Computed values

When monoclinic Sc₂GaAl₅N₈ (Cm) is calculated with r2SCAN, the calculated largest energy gap near the Fermi level is 3.921 eV and the calculated ε(lowest unoccupied) − ε(highest occupied) is 3.921 eV.

We ran HSE06 on neutral H at an interstitial site (Hᵢ) in triclinic Y₂PbTe₄ (P-1) (35-atom supercell) and found that its calculated largest energy gap near the Fermi level is 1.155 eV and its calculated ε(lowest unoccupied) − ε(highest occupied) is 0.000 eV.

We ran SCAN+rVV10 on monoclinic CdHg₂S₂Se (C2) and found that its calculated largest energy gap near the Fermi level is 1.209 eV and its calculated ε(lowest unoccupied) − ε(highest occupied) is 1.209 eV.

When orthorhombic CdZnSnO₄ (Pmma) is calculated with PBEsol, the calculated largest energy gap near the Fermi level is 0.476 eV and the calculated ε(lowest unoccupied) − ε(highest occupied) is 0.476 eV.

When a neutral O vacancy (3-fold site) in MnPt3O6 (Cmmm) (30-atom cell) is calculated with HSE06 (remark: not the ground state; doubtful: the moment doesn't fit the electron count, so bands are partly filled on this k-mesh), the calculated largest energy gap near the Fermi level is 0.590 eV, the calculated ε(lowest unoccupied) − ε(highest occupied) is 0.000 eV, the cell spin magnetic moment is 14.5 μ_B and the maximum spin magnetic moment on a single atom is 4.482 μ_B.

We ran HSE03 on Ge2BiSb3Te8 (Cm) and found that its calculated largest energy gap near the Fermi level is 0.368 eV and its calculated ε(lowest unoccupied) − ε(highest occupied) is 0.368 eV.

We ran PBEsol on Ru on the Ag site (Ru(Ag)) in delafossite silver aluminate (R-3m) (1/7 substitution) and found that its calculated largest energy gap near the Fermi level is 0.230 eV and its calculated ε(lowest unoccupied) − ε(highest occupied) is 0.000 eV. In experiments on undoped AgAlO2 (R-3m), the optical gap is 3.6 eV (powder, diffuse reflectance).

We ran r2SCAN+rVV10 on Co substituting for B in BN (F-43m) (1 in 27) and found that its calculated largest energy gap near the Fermi level is 1.610 eV and its calculated ε(lowest unoccupied) − ε(highest occupied) is 0.000 eV. When undoped BN (zincblende, F-43m) is measured, the band gap is 6.4 eV (300 K).